anhydrous phase B (Mg14Si5O24) (+1% isotropic strain within the (001) plane) was studied in rigid-ion Morse (force field), where its strain energy equals 1.834 meV/atom and its average in-plane normal stress (+ tensile, − compressive) equals 2.873 GPa.

Within HSE06, orthorhombic tridymite (silicon dioxide) (C2221) (under +3.6% shear between [001] and [100]) is found to have a mean NN distance of 1.606 Å, a shortest O nearest-neighbour distance of 1.602 Å and a longest O–neighbour distance in the first coordination sphere of 1.611 Å.

MnRuP (P-62m) was studied in r²SCAN (remark: not the ground state), where its aggregate shear-wave velocity V_S equals 3.515 km s⁻¹ and its Debye temperature from elastic constants equals 492.0 K.

Within LDA, C11H8BrN3O (P-1) (under 2 GPa) (remark: doubtful) is found to have a conduction-band effective mass of 2.48 m_0.

Ni (nickel) (Fm-3m) ((110) biaxial strain, ε_∥ = +1.5%, ε_⊥ = 0) was studied in LDA, where its orbital moment of the most magnetic element equals 0.048 μB, its strain energy equals 7.723 meV/atom and its average in-plane normal stress (+ tensile, − compressive) equals 8.292 GPa.

SrPtSb2O6 (R3) was studied in PBEsol (remark: doubtful), where its hole effective mass (harmonic mean over directions) equals 2.221 m_0.

Within BEEF-vdW, TaPt2S4Te2 (C2/m) (+4.5% biaxial strain in the (001) plane, other dimensions held) is found to have a calculated bandgap of 0.00 eV.

CoPtPdSi3 (P4mm) (under 15 GPa) was studied in LDA, where its calculated bandgap equals 0.00 eV.

Li2Ba2BiSb (Imma) (-1% biaxial strain in the (001) plane) was studied in evGW@r2SCAN, where its calculated minimum direct energy gap equals 0.756 eV.

Within HSE06, Zr6FeCd5 (Immm) (under 4 GPa) is found to have a calculated bandgap of 0.00 eV.

Ba2RuZnO6 (I4/mmm) (cell parameters taken from Sr2RuZnO6) was studied in PBEsol, where its longitudinal acoustic velocity (polycrystalline average) equals 6.367 km s⁻¹, its aggregate shear-wave velocity V_S equals 3.319 km s⁻¹ and its Debye temperature from elastic constants equals 482.2 K.

Co2PtIr2Al3 (Pmm2) (cell parameters taken from Co2PtNi2Al3) was studied in MS-PBEl, where its density of states N(E) averaged over approximately E_F ± 0.2 eV equals 0.521 states/eV per atom, its near-E_F spin polarization equals 15.58 % and its max. atomic spin moment m_s equals 0.835 μB.

Within HSE06, Sc4Po3Te (Pm-3m) is found to have a ΔE_f of -0.94 eV/atom.

Within HSE06, Mg4TeSeS10 (P-1) (under 1 GPa) is found to have a density of states N(E) averaged over approximately E_F ± 0.4 eV of 0.139 states/eV per atom.

Within r²SCAN, UCuSb (P63/mmc) is found to have a net magnetic moment μ of 1.04 μB/atom.

Within r2SCAN+D3(BJ), C8H6N2O2Se4 (P-1) (under 1.5 GPa) is found to have an a-axis length of 4.576 Å, a lattice parameter b of 5.812 Å, a unit cell dimension c of 10.16 Å, a density of 3.030 g/cm^3, a mean NN distance of 1.319 Å and a mean first-shell distance ⟨R⟩ for the Se site of 1.849 Å.

Within PBEsol, Mg3Y4Co2 (P2/m) is found to have a density of states N(E) averaged over approximately E_F ± 0.2 eV of 0.898 states/eV per atom, a G_VRH of 24.38 GPa, a Young's modulus (Voigt–Reuss–Hill average) of 62.92 GPa, a Poisson's ratio (Voigt–Reuss–Hill average) of 0.290, a longitudinal acoustic velocity (polycrystalline average) of 4.343 km s⁻¹ and an aggregate shear-wave velocity V_S of 2.360 km s⁻¹.

Within BEEF-vdW, Ta6FeAlGa (P-6) (under uniaxial strain of +1% in the [0001] direction, other dimensions fixed) is found to have a density of states N(E) averaged over approximately E_F ± 0.2 eV of 0.599 states/eV per atom.

C7H4BrNS (P21) was studied in optB88-vdW, where its conduction-band effective mass equals 2.64 m_0.

BaCaGeS4 (P21/m) (-3% [100] uniaxial strain) was studied in evGW0@PBEsol, where its calculated minimum direct energy gap equals 4.313 eV.

Within LDA, FeRhPd2 (P4/mmm) (spins up-up-down) is found to have a net magnetic moment μ of 0.34 μB/atom.

Within HSE06, VMoCu14 (Imm2) (cell parameters taken from VMoNi14) is found to have a net magnetic moment μ of 0.18 μB/atom.

Within r2SCAN-L, MnCr2GeS6 (R3) (R3 configuration, 75% heteroatomic pairs) is found to have a density of states N(E) averaged over approximately E_F ± 0.4 eV of 0.349 states/eV per atom, a near-E_F spin polarization of 35.29 % and a max. atomic spin moment m_s of 4.013 μB.

Within HISS, K2Li2HfS4 (C2/m) is found to have a lowest zone-centre optic mode frequency (negative when imaginary) of 75.73 cm⁻¹.

Within HSE06, AgCuCdSiTe4 (I-4) is found to have a calculated bandgap of 1.16 eV.

SrLaRu2Ge2 (P4mm) was studied in PBEsol, where its density of states N(E) averaged over approximately E_F ± 0.2 eV equals 0.756 states/eV per atom.

FePd7 (Fm-3m) was studied in SevenNet-0 (machine-learned potential), where its G_VRH equals 41.40 GPa, its Young's modulus (Voigt–Reuss–Hill average) equals 114.6 GPa, its single-crystal elastic constant C11 equals 189.1 GPa, its single-crystal elastic constant C12 equals 152.1 GPa, its single-crystal elastic constant C44 equals 70.41 GPa and its Poisson's ratio (Voigt–Reuss–Hill average) equals 0.384.

Within rVV10, Ba2CdZnO2S2 (P3m1) is found to have a lowest zone-centre optic mode frequency (negative when imaginary) of 50.10 cm⁻¹.

Within PBEsol, RhAgNiAl5 (P3m1) (at 4 GPa) is found to have a volume of 14.6 Å3/atom.

ZrRuSi (P21/m) was studied in PET-MAD-S 1.6 (machine-learned potential), where its volume equals 16.0 Å3/atom. In the lab, ZrRuSi (P-62m) shows a volume of 15.78 Å³/atom (diffraction).

Ta3Au (Cmmm) (under 8 GPa) was studied in HSE12s, where its calculated bandgap equals 0.00 eV. Measurements on Ta3Au (A15, Pm-3n) at ambient pressure find a band gap of 0 eV (a metal, no gap).

Within PBEsol, Mg3Cu2Zn2P4 (P-3m1) (-1.6% [11-20] uniaxial strain) is found to have a volume of 16.0 Å3/atom.